DFT results

crystal & space group & system & theory & volume [Å³/atom] & experimental value \\
\hline
CaPbF4 & R-3m & +2% biaxial strain in the (0001) plane & PET-MAD-S 1.6 (machine-learned potential) & 15.8 & - \\
rhombohedral barium titanium oxide & - & - & PBE & 13.5 & volume = 12.84 Å³/atom (diffraction) \\
ZrNb4C2N3 & #166 & at a pressure of 5 GPa & PBE & 11.1 & - \\
cubic potassium cadmium fluoride & #221 & - & r2SCAN & 17.0 & KCdF3 (Pnma): volume = 16.13 Å³/atom (diffraction) \\